1. delafossite InCuO2: PET-OMAD-S (machine-learned potential) bulk modulus B 132 GPa
2. zinc-blende InP (space group F-43m), +1% biaxial strain in the (110) plane: vdW-DF-cx cell volume per atom 26.0 Å³/atom [lab value: unstrained InP (F-43m): volume 25.27 Å³/atom (diffraction)]
3. Heusler TiNi2Ga (space group Fm-3m): LDA bulk modulus B 205 GPa
4. diamond (carbon), at 10 gigapascals: non-SCC DFTB (tight binding) cell volume per atom 5.6 Å³/atom [lab value: C (Fd-3m) at ambient pressure: volume 5.67 Å³/atom (303 K, diffraction)]